Simulation summary

At the GGA-PBEsol level, Ga2AlP2N (P3m1) (-1.5% biaxial strain in the (11-20) plane) shows a relative change in the (11-20) interplanar spacing of 1.168 %.
According to r²SCAN, SiSn (Fm-3m) has a longitudinal sound speed in the polycrystalline material of 4.480 km s⁻¹, a S-wave velocity of the polycrystalline material of 2.260 km s⁻¹ and a θ_D from elastic constants of 268.6 K.
At the HSE level, zinc-blende GaSb (F-43m) (at 2 GPa) shows a computed energy gap of 1.07 eV. Experiment gives GaSb (F-43m) at ambient pressure a band gap of 0.8 eV (80 K, optical absorption edge).
At the GGA-PBE level, TiBrCl (P4/nmm) shows a unit-cell edge length a of 4.582 Å, a c-axis length of 6.459 Å, a mass per unit volume of 3.998 g cm⁻³ and a mean nearest-neighbour distance of 2.791 Å.
At the GGA-PBE level, Ba2TiPbO6 (Amm2) (remark: doubtful: it includes the strain energy of another functional's geometry) shows a formation energy of -2.36 eV atom⁻¹.
According to r2SCAN+rVV10, W3MoTe8 (P-6m2) has a compression modulus of 40 GPa.
At the PBE+U level, GdNi4Si2 (P4_2/mnm) shows an atomic volume of 13.6 Å3/atom.
At the HSE06@PBE level, Mg2PBr (R3m) shows a computed energy gap of 1.18 eV.
At the r²SCAN level, La4Y2O9 (C2/m) (ε_biax = -2.25% in the (100) plane, all other strains zero) shows a mean nearest-neighbour distance of 2.299 Å, a d_min(La–first shell) of 2.300 Å and a maximum distance from La to its first-shell neighbors of 2.828 Å.
According to r²SCAN, TiGe3O8 (C2/m) (ε_biax = +2% in the (010) plane, all other strains zero) has a mean nearest-neighbour distance of 1.902 Å, a d_min(O–first shell) of 1.886 Å and a maximum distance from O to its first-shell neighbors of 2.022 Å.
At the GGA-PBEsol level, Hg2ZnTe3 (P3m1) (remark: doubtful: the k-mesh, or the interpolation on it, may be too coarse) shows a polycrystalline shear modulus in the Voigt-Reuss-Hill approximation of 14.76 GPa, a Hill Young's modulus E_H of 39.82 GPa, an elastic tensor component C11 of 64.95 GPa, an elastic tensor component C12 of 35.68 GPa, an elastic tensor component C13 of 29.18 GPa and an elastic tensor component C33 of 76.60 GPa.
At the GGA-PBE level, HfMoSi (Pnma) (remark: doubtful: it includes the strain energy of another functional's geometry) shows a formation energy of -0.69 eV atom⁻¹.
At the GGA-PBEsol level, Ta3V7C6 (P-62m) shows an average DOS within approximately ±0.4 eV of the Fermi level of 0.571 states/eV per atom.
According to GGA-PBEsol, PtFe (Pm-3m) (remark: not the ground state) has a mass per unit volume of 15.26 g cm⁻³, a mean nearest-neighbour distance of 2.608 Å, a unit-cell edge length a of 3.011 Å and a Pt-site bond length averaged over the 8 nearest neighbours of 2.608 Å. As measured, PtFe (P4/mmm) has a density of 15.5 g/cm³ (equiatomic permanent-magnet alloy).
According to GGA-PBE, an atomically thin sheet of WMoS4 (isotropic in-plane strain of +0.5%) has a computed energy gap of 1.61 eV.
According to GGA-PBE, TlAl2CAs (P4mm) (remark: doubtful) has an average DOS within approximately ±0.2 eV of the Fermi level of 0.090 states/eV per atom.
At the SevenNet-0 (machine-learned potential) level, TiSiO4 (C2) shows a lowest zone-center optical phonon frequency (negative if imaginary) of -28.80 cm^-1.
According to PET-OMAD-S+D3(BJ) (machine-learned potential), InGaSeTe (Cm) has a formation energy of -0.32 eV atom⁻¹.
According to GGA-PBE, a sheet of CrAsS4 (+0.75% biaxial strain in its plane) (remark: not the ground state) has a net spin moment of 0.50 μB per atom.
At the SevenNet-0 (machine-learned potential) level, Ti4NbN5 (Immm) shows a compression modulus of 290 GPa.
At the GGA-PBEsol level, Li2MnO2 (Immm) (remark: not the ground state) shows a compression modulus of 98 GPa.
At the GGA-PBE level, CsTlI2 (P4/mmm) shows a polycrystalline shear modulus in the Voigt-Reuss-Hill approximation of 4.59 GPa, a Hill Young's modulus E_H of 12.30 GPa, an elastic tensor component C11 of 25.87 GPa, an elastic tensor component C12 of 6.25 GPa and an elastic tensor component C13 of 6.01 GPa.
According to SevenNet-0 (machine-learned potential), Sc2Ga2AlN5 (R3m) has a formation energy of -1.03 eV atom⁻¹.
At the GGA-PBEsol level, In2GaAlO6 (Cm) (uniaxially strained by -3% along [010], zero transverse strain) shows a mean nearest-neighbour distance of 1.917 Å, a d_min(In–first shell) of 1.978 Å and a maximum distance from In to its first-shell neighbors of 2.300 Å.
According to HSE06@PBE, MgZn2O3 (P3m1) (-0.75% biaxial strain parallel to (0001)) has a computed minimum direct energy gap of 2.961 eV. Experiment gives MgZn2O3 (alloy, P63mc) a band gap of 3.99 eV (film, optical transmission).
At the GGA-PBEsol level, an atomically thin sheet of InGaTe2 (remark: doubtful) shows an E_vac − E_VBM of 5.38 eV.
At the GGA-PBEsol level, cubic GeTe (Fm-3m) shows an atomic volume of 25.6 Å3/atom. In experiments on GeTe (Fm-3m), the volume is 27.16 Å³/atom (diffraction).
At the MACE-MPA-0 (machine-learned potential) level, SrFe2ZrO6 (P4/mmm) (under an applied pressure of 16 GPa) shows an atomic volume of 10.8 Å3/atom.
At the LDA level, BaCaVO4 (I4mm) shows an average DOS within approximately ±0.2 eV of the Fermi level of 0.392 states/eV per atom, a spin polarization near the Fermi level of 71.50 % and a largest on-site spin moment of 0.575 μB.
According to LDA, CdZnSe2 (R3m) (+1% biaxial strain parallel to (0001)) has a relative change in the (0001) interplanar spacing of -0.788 %.
According to PBE+D3(BJ), Ga4TeSe3 (P3m1) (-1.2% uniaxial strain along [11-20]) (remark: doubtful) has a hole effective mass m_h* harmonically averaged over directions of 0.213 m0.
According to BLYP, Cd3HgZn2Te6 (P3m1) (under an applied pressure of 1.5 GPa) has a hole effective mass m_h* harmonically averaged over directions of 0.157 m0.